Calculated properties

PBE+U gives orthorhombic Al4 Co1 Eu1 (Pmma) an average volume per atom of 18.3 A^3/atom.
GGA-PBE predicts that gamma-MgH2 (Pbcn) has an average volume per atom of 10.1 A^3/atom. Experimentally, MgH2 (P42/mnm) has a volume of 10.27 Å³/atom (diffraction).
GGA-PBEsol predicts that spinel Ni3S4 ((001) plane strained biaxially by -1.6%) has an average volume per atom of 14.2 A^3/atom. In the lab, unstrained Ni3S4 (Fd-3m) shows a volume of 16.05 Å³/atom (diffraction).
GGA-PBE gives orthorhombic C1 Co2 S1 W2 (Pmn2_1) an average volume per atom of 11.6 A^3/atom.
PET-OMat-S (machine-learned potential) gives wurtzite HgTe (P63mc) an average volume per atom of 37.0 A^3/atom. Experiment gives HgTe (F-43m) a volume of 33.50 Å³/atom (diffraction).
GGA-PBEsol predicts that hexagonal C3 N1 Sc5 (P6_3mc) has an average volume per atom of 15.2 A^3/atom.
GGA-PBEsol gives rhombohedral Be2 S4 Se1 Zn3 (R3m) (uniaxial strain ∥ [11-20]: +0.8%) an average volume per atom of 17.8 A^3/atom.
GGA-PBEsol gives monoclinic Br1 Ta2 (C2/m) an average volume per atom of 18.6 A^3/atom.
SevenNet-l3i5 (machine-learned potential) predicts that tetragonal As4 Ga1 In4 N1 (I4mm) has an average volume per atom of 21.8 A^3/atom.
PET-OMAD-S (machine-learned potential) predicts that tetragonal C2 Hf1 Zr1 (P4/mmm) (uniaxial strain ∥ [100]: -3%) has an average volume per atom of 12.3 A^3/atom.
PBE+D3(BJ) predicts that trigonal Br1 Cl3 Zn2 (P3m1) has an average volume per atom of 22.1 A^3/atom.
SevenNet-l3i5 (machine-learned potential) predicts that trigonal Cr2 Hf1 N4 W1 (P3m1) ((0001) plane strained biaxially by -3%) has an average volume per atom of 9.4 A^3/atom.